DFT results

PET-OMAD-S (machine-learned potential) run on trigonal Bi2Mg3 finished: single-crystal elastic constant C44 = 15.56 GPa, isotropic Poisson ratio (VRH) = 0.316, polycrystalline P-wave velocity = 3.201 km/s, transverse wave speed c_T in a polycrystalline solid = 1.661 km/s, elastic Debye temperature θ_D = 183.2 K; vs observed: longitudinal speed of sound 3.12 km/s (polycrystal, resonant ultrasound spectroscopy), transverse speed of sound 1.522 km/s (polycrystal, resonant ultrasound spectroscopy), Debye temperature 175 K (single crystal, calorimetric, T^3 term of low-temperature heat capacity)
MACE-MPA-0 (machine-learned potential) run on HfN4V2Zr in P4/mmm, no. 123 finished: single-crystal elastic constant C44 = 82.18 GPa, isotropic Poisson ratio (VRH) = 0.309, polycrystalline P-wave velocity = 6.664 km/s, transverse wave speed c_T in a polycrystalline solid = 3.502 km/s, elastic Debye temperature θ_D = 530.4 K
DFT-PBEsol run on Ga2V in P6/mmm, no. 191 finished: single-crystal elastic constant C44 = 90.02 GPa
PET-OMAD-S (machine-learned potential) run on defect chalcopyrite CdIn2Se4 finished: single-crystal elastic constant C44 = 23.17 GPa, isotropic Poisson ratio (VRH) = 0.262, polycrystalline P-wave velocity = 3.001 km/s, transverse wave speed c_T in a polycrystalline solid = 1.704 km/s, elastic Debye temperature θ_D = 185.3 K
DFT-PBEsol run on GePtZr in F-43m, no. 216 finished: single-crystal elastic constant C44 = 78.70 GPa, isotropic Poisson ratio (VRH) = 0.321, polycrystalline P-wave velocity = 4.877 km/s, transverse wave speed c_T in a polycrystalline solid = 2.504 km/s, elastic Debye temperature θ_D = 311.7 K
PET-OMAD-S (machine-learned potential) run on InNaS2 in R-3m, no. 166 finished: single-crystal elastic constant C44 = 26.83 GPa, isotropic Poisson ratio (VRH) = 0.246, polycrystalline P-wave velocity = 4.638 km/s, transverse wave speed c_T in a polycrystalline solid = 2.694 km/s, elastic Debye temperature θ_D = 323.7 K
DFT-PBEsol run on AlMoRu2 in Fm-3m, no. 225 finished: single-crystal elastic constant C44 = 119.3 GPa, isotropic Poisson ratio (VRH) = 0.339, polycrystalline P-wave velocity = 6.370 km/s, transverse wave speed c_T in a polycrystalline solid = 3.147 km/s, elastic Debye temperature θ_D = 437.6 K
MACE-MPA-0 (machine-learned potential) run on C2MoSi in P-4m2, no. 115 finished: single-crystal elastic constant C44 = 58.03 GPa, isotropic Poisson ratio (VRH) = 0.305, polycrystalline P-wave velocity = 6.790 km/s, transverse wave speed c_T in a polycrystalline solid = 3.597 km/s, elastic Debye temperature θ_D = 529.5 K
PET-OMAD-S (machine-learned potential) run on IrRh2Ta in P4/mmm, no. 123 finished: single-crystal elastic constant C44 = 206.7 GPa, isotropic Poisson ratio (VRH) = 0.246, polycrystalline P-wave velocity = 5.513 km/s, transverse wave speed c_T in a polycrystalline solid = 3.199 km/s, elastic Debye temperature θ_D = 435.0 K
DFT-PBEsol run on GeSi3 in P-4m2, -2.4% biaxial strain in the (001) plane finished: single-crystal elastic constant C44 = 68.56 GPa, energy difference ΔE with respect to the unstrained lattice = 12.61 meV atom⁻¹, direction-averaged in-plane stress σ_ip (positive for tension) = -4.209 GPa, isotropic Poisson ratio (VRH) = 0.261, polycrystalline P-wave velocity = 7.314 km/s, transverse wave speed c_T in a polycrystalline solid = 4.158 km/s
DFT-PBEsol run on PbTiS3 in P4mm finished: single-crystal elastic constant C44 = 10.26 GPa, isotropic Poisson ratio (VRH) = 0.317, polycrystalline P-wave velocity = 3.140 km/s, transverse wave speed c_T in a polycrystalline solid = 1.625 km/s, elastic Debye temperature θ_D = 190.7 K
DFT-PBEsol run on YCd in Pm-3m finished: single-crystal elastic constant C44 = 46.97 GPa, isotropic Poisson ratio (VRH) = 0.294, polycrystalline P-wave velocity = 3.977 km/s, transverse wave speed c_T in a polycrystalline solid = 2.147 km/s, elastic Debye temperature θ_D = 243.7 K
PET-OMAD-S (machine-learned potential) run on LaNaS2 in R-3m, no. 166 finished: single-crystal elastic constant C44 = 18.32 GPa, isotropic Poisson ratio (VRH) = 0.358, polycrystalline P-wave velocity = 4.915 km/s, transverse wave speed c_T in a polycrystalline solid = 2.313 km/s, elastic Debye temperature θ_D = 265.1 K
DFT-PBEsol run on fluorite-type LuH2 in Fm-3m finished: single-crystal elastic constant C44 = 81.89 GPa, directionally averaged bare plasma frequency = 5.144 eV, direction-averaged ρλ = 13.70 10⁻¹⁶ Ω m², isotropic Poisson ratio (VRH) = 0.228, polycrystalline P-wave velocity = 4.383 km/s, transverse wave speed c_T in a polycrystalline solid = 2.601 km/s
DFT-PBE run on Mo in Im-3m finished: single-crystal elastic constant C44 = 99.93 GPa, isotropic Poisson ratio (VRH) = 0.304, polycrystalline P-wave velocity = 6.438 km/s, transverse wave speed c_T in a polycrystalline solid = 3.413 km/s, elastic Debye temperature θ_D = 452.6 K; vs observed: C44 110 GPa (bcc, single crystal, 298 K), Poisson's ratio 0.321 (bcc, 293 K), longitudinal speed of sound 6250 m/s (bcc), transverse speed of sound 3510 m/s, or 3.51 km/s, Debye temperature 450 K (compiled low-temperature limit)
DFT (r2SCAN) run on Ag2AuSn in P-6m2, no. 187 finished: single-crystal elastic constant C44 = 6.66 GPa, directionally averaged bare plasma frequency = 8.354 eV, in-plane Drude plasma frequency = 8.843 eV, bare c-axis plasma frequency ω_p,c = 7.276 eV, direction-averaged ρλ = 9.636 10⁻¹⁶ Ω m², bulk resistivity × MFP, basal plane = 8.510 10⁻¹⁶ Ω m²